DFT results

Task: estimate the the study of a defect (r2SCAN, against HSE06's band edges) result for an interstitial F atom in CaIrO3-type magnesium metagermanate.
Answer: E_f(defect) at EF = (EV + EC)/2 for the most favorable chemical potentials 4.09 eV and midgap interstitial formation energy E_form relative to the elemental phase 0.92 eV

Q: What does DFT-HSE06 give for delafossite copper gallium oxide?
A: The calculated minimum direct energy gap is 3.88 eV.
In the lab, CuGaO2 (Pna21) shows a band gap of 1.47 eV (powder, diffuse reflectance absorption edge).

Task: estimate the DFT-HSE06 result for LiTa3O8 (space group C2/c, monoclinic).
Answer: calculated energy band gap 4.99 eV

Task: estimate the an optimally tuned hybrid (PBE-based, with a spin-orbit correction) result for K3BrCl2 (space group P-3m1, trigonal).
Answer: calculated lowest direct band gap minus fundamental band gap from the optimally tuned hybrid 0.00 eV

Q: What does r2SCAN+rVV10, against HSE06's band edges give for a B dopant on a C site in C3H3O3N7 (space group P-1, triclinic)?
A: The deepest defect transition level, from the nearer of the VBM and CBM is 1.59 eV, the donor ionization energy ΔED from the conduction band edge is 4.13 eV and the EA − EV of the dopant is 1.59 eV.

Q: What does RPBE give for the (113) surface of TmZr2Pd9 (space group P4/mmm)?
A: The RPBE adsorption energy of H is -0.63 eV, the ΔE_ads(CO) at the RPBE level is -1.50 eV and the ΔE_H* − ΔE_CO* from RPBE is 0.87 eV.

Task: estimate the DFT-r2SCAN result for Y17Bi6AlO36(1 1 -1) surface (space group P1, triclinic).
Answer: surface energy σ 1.02 J/m^2

Q: What does r2SCAN+rVV10 give for PtBiSb (space group P213, cubic)?
A: The density is 12.11 g/cc, the decomposition energy ΔEd (compound minus competing phases) is 10 meV per atom, the E_coh is 4.21 eV atom⁻¹ and the electronic DOS g(EF) is 0.17 per eV per atom.